When Sb2Se2Te (space group R-3m) (+2% uniaxial strain parallel to [11-20]) is calculated with rVV10, the volume per atom is 30 Å³ per atom. Measurements on unstrained Sb2Se2Te (R3m) find a volume of 28.79 Å³/atom (diffraction).

We ran MACE-MPA-0 (machine-learned potential) on Co2AuCu2In (space group P3m1) (at 16 GPa) and found that its volume per atom is 13 Å³ per atom.

When MoFeGa (space group I4mm) is calculated with DFT-PBEsol (remark: doubtful), the frequency of the lowest Γ-point optical mode (negative values denote imaginary frequencies) is 191.3 1/cm.

When Sc2In2N3F3 (space group C2) is calculated with DFT-r2SCAN, the median of the optical transition energies is 6.013 eV.

We ran DFT-PBEsol on GaBiSe2 (space group P-1) (keeping the GaBiS2 lattice) and found that its average distance from each atom to its closest neighbor is 2.527 Å and its ⟨d⟩ from the Se site to its 4 NNs is 2.533 Å.

We ran SevenNet-0 (machine-learned potential) on V4Ir4Zn3Cu (space group I4mm) (remark: without LO-TO splitting) and found that its top zone-centre optical mode is 266 1/cm.

We ran DFT-HSE06 on LiNbO3-type ZnSnO3 (space group R3c) (+2.4% uniaxial strain along [1-100]) and found that its mean transverse normal strain is -0.768 %.

When PbSi8C (space group R3m) is calculated with GFN1-xTB (tight binding), the electronic density of states near the Fermi level (within about 0.2 eV) is 0.273 states/eV per atom.

We ran PET-OMAD-S (machine-learned potential) on SrMgSn2Se4 (space group Imma) (Imma order with 46% unlike pairs) and found that its volume per atom is 26 Å³ per atom.

When t-LaVO4 is calculated with DFT-PBEsol, the calculated minimum vertical band gap is 3.063 eV.

We ran DFT (LDA) on CH7In3O (space group P-1) (remark: doubtful: it includes the strain energy of another functional's geometry) and found that its formation energy is 0.2 eV per atom.

When Ba2IrNiO6 (space group Fm-3m) is calculated with DFT-r2SCAN (remark: doubtful: the cell isn't fully relaxed), the volume per atom is 13 Å³ per atom.